compound, space group, experiment, method, volume [Å3/atom]
Cu3MgMn4O12, Im-3, -, r2SCAN+U, 9.2
Zr2Mo3Cr, "R-3m, no. 166", -, r2SCAN meta-GGA, 17.7
TbMgCo4, "F-43m, no. 216", -, r2SCAN meta-GGA, 14.4
Ba3Zn2Si2, "C2/m, no. 12", -, r2SCAN meta-GGA, 30.6
BaFeAgP, P4/nmm, -, r2SCAN meta-GGA, 22.6
Ba4CaNb3O12, "Im-3m, no. 229", -, r2SCAN meta-GGA, 14.4
Mn2CrTi3(PO4)6, R3, -, r2SCAN+U, 12.3
CrZn4, "I4/m, no. 87", -, r2SCAN meta-GGA, 14.4
TiNbAu, "P4/nmm, no. 129", -, r2SCAN meta-GGA, 17.2
CuAl3Se5, P1, -, r2SCAN meta-GGA, 23.4
YGe2TaO8, "I-4m2, no. 119", -, r2SCAN meta-GGA, 11.9
MnNi7As2Te2, "I4/mmm, no. 139", -, r2SCAN meta-GGA, 15.3
FrMg4P3, "P4/mmm, no. 123", -, r2SCAN+rVV10, 25.2
MoGeSi, P4/nmm, -, r2SCAN meta-GGA, 15.0
Eu2SnS4, Pbam, Eu2SnS4 (Pnma): volume 26.41 Å³/atom (diffraction), r2SCAN meta-GGA, 24.3
Cs3Dy2YS6, "C2/m, no. 12", -, r2SCAN+rVV10, 28.6
ScPt2, "Pnma, no. 62", -, r2SCAN meta-GGA, 16.4
Pb3Se2S, "Immm, no. 71", -, r2SCAN+rVV10, 28.0
GdRhAsO, "P4/nmm, no. 129", -, r2SCAN meta-GGA, 16.6
Cs2Ag2ZrTe4, "C222, no. 21", volume 35.74 Å³/atom (diffraction), r2SCAN+rVV10, 36.2
MgZnSnSe4, "I-4, no. 82", -, r2SCAN+rVV10, 26.4
SrCe3V4O16, "P-4m2, no. 115", -, r2SCAN+U, 14.6
Cs2CaZn3F12, "R-3m, no. 166", -, r2SCAN meta-GGA, 16.1
Y5Pd2Ga, "I4/mcm, no. 140", -, r2SCAN meta-GGA, 25.1
Cs4ZrTe4, P42/nmc, -, r2SCAN+rVV10, 50.8
BaIn2O4, "Pnma, no. 62", BaIn2O4 (P21/c): volume 14.68 Å³/atom (diffraction), r2SCAN meta-GGA, 14.2
CaIn(BO3)2, R-3, -, r2SCAN meta-GGA, 11.6
C14H12F2MnO6, "P21/c, no. 14", -, r2SCAN+rVV10, 9.6
CaRhPd2B, P4/mmm, -, r2SCAN meta-GGA, 15.1
La2MnZnC, "P4/mmm, no. 123", -, r2SCAN meta-GGA, 22.3
MgRhSb, "Pnma, no. 62", -, r2SCAN meta-GGA, 19.4
MgCrV(PO4)2F2, "P-1, no. 2", -, r2SCAN+U, 11.6